Rh3Ga [Pm-3m, cubic], (111) slab, 13.1-Å-thick slab by r²SCAN → mean distance to the closest neighbouring atom 2.650 Å, film thickness (nucleus to nucleus) 11.04 Å, smallest interatomic separation 2.634 Å
TiCu2Ga [Fm-3m, cubic], Pt atom occupying a Cu lattice site (PtCu), substituted fraction x = 1/16 by r²SCAN → substitution energy E_sub -1.37 eV
rhombohedral perovskite NbKO₃, rubidium-on-potassium substitution, 1/7 substitution by GAM (remark: doubtful: it includes the strain energy of another functional's geometry) → substitution energy E_sub 0.43 eV
PdGaO2 [R-3m, rhombohedral], (11-20) slab, 4.4-Å-thick slab by vdW-DF3-opt2 → calculated band-gap energy 0.00 eV
Sr4PbSe5 [I4/m, tetragonal] by HISS+SOC → calculated band-gap energy 2.38 eV
RbAgF2 [R-3m], (10-10) surface, 3.5 Å film by GGA-PBEsol → surface formation energy 0.19 J/m²
Sn2GeSi9 [Pmm2], neutral Ge vacancy, 48-atom cell, from the pure elements by GGA-PBEsol (remark: doubtful: a label or description may not fit the structure that was computed) → defect formation enthalpy ΔHf 1.27 eV
Zr3Ru4Ga [R-3m, rhombohedral], In atom occupying a Ga lattice site (InGa), substituted fraction x = 1/4 by r2SCAN-L → N(E) within ~0.4 eV of EF 0.407 states/eV per atom
M-YTaO4, Fe atom occupying a Ta lattice site (FeTa), substituted fraction x = 1/4 by HSE → calculated largest energy gap near the Fermi level 2.465 eV, calculated gap between the highest occupied and lowest unoccupied levels 2.465 eV, M_tot per cell 3 Bohr magnetons, max. atomic spin moment ms 2.536 Bohr magnetons; vs experiment: undoped YTaO4 (C2/c): optical gap = 5.0 eV (single crystal, absorption edge from Tauc plots of polarized transmittance)
Sc4TaS2 [Cmcm, orthorhombic] by vdW-DF-cx (remark: doubtful: it includes the strain energy of another functional's geometry) → formation enthalpy -0.99 eV atom⁻¹
ordered TiPtGe0.25Si0.75 [I-42m, tetragonal], neutral Ti on the Pt site (TiPt), supercell size: 24 atoms by optB86b-vdW (remark: doubtful: the moment doesn't fit the electron count, so bands are partly filled on this k-mesh) → M_tot per cell 3.854 Bohr magnetons, max. atomic spin moment ms 1.172 Bohr magnetons
NaTbS2 [R-3m, rhombohedral], (11-20) slab, 4.0-Å-thick slab by SevenNet-0 (machine-learned potential) → surface formation energy 0.68 J/m²